DFT results

With PBEsol, we obtain for AgCdN in P-6m2 a cell volume per atom of 17.7 A^3/atom.
Calculations on Mn2NiCu in R3m with r2SCAN yield a unit-cell parameter a of 2.463 angstrom, a lattice parameter c of 24.43 angstrom, a density ρ of 9.008 g/cm³, an average nearest-neighbor distance of 2.410 angstrom, a shortest Ni nearest-neighbour distance of 2.463 angstrom and a longest Ni bond length in the first coordination shell of 2.514 angstrom.
Calculations on PdCrO2 in C2/m (ε_biax = +3% in the (001) plane) with PET-OMat-S (machine-learned potential) (remark: doubtful) yield a cell volume per atom of 12.4 A^3/atom.
With SCAN, we obtain for GeBeSeTe in P-6m2 (remark: doubtful: it includes the strain energy of another functional's geometry) an E_f of -0.14 eV atom⁻¹.
With PBEsol, we obtain for Pt2PdIrSi4 in Pm a cell volume per atom of 14.6 A^3/atom.
With PBE, we obtain for MgCd2GeO4 in Amm2 an E_f of -1.30 eV atom⁻¹.
Calculations on BaSrZr2O6 in Pmm2 (uniaxial [001] strain of -3%) with PBEsol0 yield a theoretical energy band gap of 5.42 eV.
Calculations on TlInTe5 in I-4 (I-4 configuration, 100% heteroatomic pairs) with PBE0 yield a theoretical energy band gap of 1.38 eV.
Calculations on Y2SSe2 in P-6m2 (+1% biaxial strain in the (0001) plane) with PBEsol yield a strain energy of 2.823 meV per atom and an average in-plane stress (tensile positive) of 1.601 GPa.
With PET-MAD-S 1.6 (machine-learned potential), we obtain for Hf2MoN3 in P-3m1 an elastic stiffness constant C44 of 173.5 GPa, a Poisson's ratio (Hill) of 0.325, an aggregate compressional wave velocity V_P of 5.504 km s⁻¹, an isotropic aggregate V_S of 2.801 km s⁻¹ and a Debye temperature Θ_D from the average sound velocity of 418.5 K.
With LDA, we obtain for Mg2Co3Ni3C2 in P-4m2 (ε_biax = -3% in the (001) plane) a unit-cell parameter a of 3.598 angstrom, a lattice parameter c of 7.589 angstrom, a density ρ of 7.194 g/cm³, an average nearest-neighbor distance of 1.968 angstrom, a shortest Ni nearest-neighbour distance of 1.800 angstrom and a longest Ni bond length in the first coordination shell of 1.887 angstrom.
Calculations on cubic perovskite cesium cadmium chloride (ε_biax = +1% in the (001) plane) with PBEsol yield an ε_s of 13.0.
Calculations on 4H-zinc sulfide (ε_biax = +1% in the (0001) plane) with LDA yield a cell volume per atom of 18.9 A^3/atom. As measured, unstrained ZnS (4-layer polytype, P63mc) has a volume of 19.81 Å³/atom (diffraction).
Calculations on Tl4Au6S5 in P31m with PET-OMat-S (machine-learned potential) yield a bulk modulus B_0 of 9 GPa.
Calculations on Ba2ZrNbO6 in Fm-3m with PBEsol yield an average DOS within approximately ±0.2 eV of the Fermi level of 0.202 states/eV per atom, an isotropic shear modulus μ (Hill approximation) of 94.65 GPa, an E_Hill of 240.3 GPa, an elastic stiffness constant C11 of 338.4 GPa, an elastic stiffness constant C12 of 91.60 GPa and an elastic stiffness constant C44 of 79.17 GPa.
Calculations on Cu2OSe in P3m1 with LDA yield an E_f of -0.26 eV atom⁻¹.